Simulation summary

Formula; Space group; Case; Theory; Remark; Result; measured
Cs2TeBrF6; No. 225; -; optB88-vdW; -; electronic density of states near the Fermi level (within about 0.2 eV) 0.433 states/eV per atom; -
La2FeAlO6; No. 123; -; GGA-PBE; -; "electronic density of states near the Fermi level (within about 0.2 eV) 0.268 states/eV per atom; near-E_F spin polarization -56.72 %"; -
TaAl; No. 123; -; GGA-PBEsol; doubtful; electronic density of states near the Fermi level (within about 0.2 eV) 0.361 states/eV per atom; -
Ni2PdIn3; No. 65; +2% biaxial strain in the (001) plane; WC; -; "electronic density of states near the Fermi level (within about 0.2 eV) 0.539 states/eV per atom; strain energy 10.79 meV atom⁻¹; mean biaxial stress (tension positive) 4.262 GPa"; -
RuSe2 (ruthenium diselenide); No. 194; -; PBE+D3(BJ); -; "electronic density of states near the Fermi level (within about 0.2 eV) 0.976 states/eV per atom; Hill shear modulus 18.41 GPa; polycrystalline Young's modulus (Hill) 49.68 GPa; ΔE relative to the pyrite structure 368.8 meV atom⁻¹; isotropic Poisson ratio (VRH) 0.350"; -
1T-niobium ditelluride; No. 164; +3% biaxial strain in the (0001) plane; optB86b-vdW; -; "electronic density of states near the Fermi level (within about 0.2 eV) 0.723 states/eV per atom; average v_F 3.957 10⁵ m/s; strain energy 16.03 meV atom⁻¹; mean biaxial stress (tension positive) 3.151 GPa"; -
ordered Hf0.5Zr0.5W0.5Mo1.5; No. 160; -; GGA-PBEsol; -; electronic density of states near the Fermi level (within about 0.2 eV) 0.511 states/eV per atom; -
SnGe; R3m; -0.8% biaxial strain in the (0001) plane; PBE+D3; -; "electronic density of states near the Fermi level (within about 0.2 eV) 0.111 states/eV per atom; strain energy 1.059 meV atom⁻¹; mean biaxial stress (tension positive) -0.708 GPa"; -
AgSn; No. 194; -; r2SCAN meta-GGA; -; electronic density of states near the Fermi level (within about 0.2 eV) 0.358 states/eV per atom; -
Mo3Re; No. 123; -; DFT-LDA; -; "electronic density of states near the Fermi level (within about 0.2 eV) 0.856 states/eV per atom; average v_F 5.199 10⁵ m/s"; -
Nb3Co3GeSi2; No. 174; -; AM05; -; electronic density of states near the Fermi level (within about 0.2 eV) 0.907 states/eV per atom; -
Ba2PTaO6; No. 123; -; GGA-PBE; -; electronic density of states near the Fermi level (within about 0.2 eV) 0.046 states/eV per atom; -
L12 NbRh3; -; -; r2SCAN meta-GGA; -; "electronic density of states near the Fermi level (within about 0.2 eV) 0.526 states/eV per atom; average v_F 5.549 10⁵ m/s; Hill shear modulus 157.9 GPa; polycrystalline Young's modulus (Hill) 397.4 GPa; second-order elastic constant C11 430.4 GPa; second-order elastic constant C12 195.7 GPa"; -
KNaVF6; No. 216; +2% biaxial strain in the (001) plane, other dimensions held; GGA-PBEsol; -; "electronic density of states near the Fermi level (within about 0.2 eV) 0.825 states/eV per atom; near-E_F spin polarization 100 %; maximum atom-resolved spin moment 0.946 Bohr magnetons; strain energy 2.033 meV atom⁻¹; mean biaxial stress (tension positive) 1.504 GPa"; -
Y2Li2MgSn; P3m1; on the lattice of Y2Ag2MgSn; revPBE; -; electronic density of states near the Fermi level (within about 0.2 eV) 0.894 states/eV per atom; -
HfNb4N5; Immm; at 5 GPa; r²SCAN+rVV10; -; electronic density of states near the Fermi level (within about 0.2 eV) 0.332 states/eV per atom; -
rock-salt TiN; Fm-3m; +1.6% biaxial strain in the (111) plane; GGA-PBE; -; "electronic density of states near the Fermi level (within about 0.2 eV) 0.421 states/eV per atom; average v_F 7.007 10⁵ m/s; strain energy 8.333 meV atom⁻¹; mean biaxial stress (tension positive) 8.356 GPa"; -
VWC; No. 31; -; GGA-PBEsol; -; electronic density of states near the Fermi level (within about 0.2 eV) 0.515 states/eV per atom; -
beta-iron monoboride; No. 62; +2% biaxial strain in the (001) plane; GGA-PBE; -; "electronic density of states near the Fermi level (within about 0.2 eV) 0.798 states/eV per atom; near-E_F spin polarization -69.42 %; maximum atom-resolved spin moment 1.264 Bohr magnetons; mean biaxial stress (tension positive) 9.622 GPa"; unstrained FeB (Pnma): ordered moment 1.1 μB (for Fe, 4 K, magnetisation)
CuCd4As3; No. 187; at 0.5 GPa; GGA-PBEsol; -; electronic density of states near the Fermi level (within about 0.2 eV) 0.333 states/eV per atom; -
Hf2ZrC2N; No. 156; -; r²SCAN+rVV10; -; electronic density of states near the Fermi level (within about 0.2 eV) 0.153 states/eV per atom; -
PbHgZn2Te4; Cm; on the lattice of CdHgZn2Te4; GGA-PBEsol; doubtful; electronic density of states near the Fermi level (within about 0.2 eV) 0.083 states/eV per atom; -
AuGaSe2; No. 156; -; PW91; -; electronic density of states near the Fermi level (within about 0.2 eV) 0.283 states/eV per atom; -
GdYSb2; No. 166; -; GGA-PBEsol; doubtful: the average over energy may be far from the value at the Fermi level itself, and can even change the other way; "electronic density of states near the Fermi level (within about 0.2 eV) 0.164 states/eV per atom; average v_F 5.405 10⁵ m/s; near-E_F spin polarization -0.09 %"; -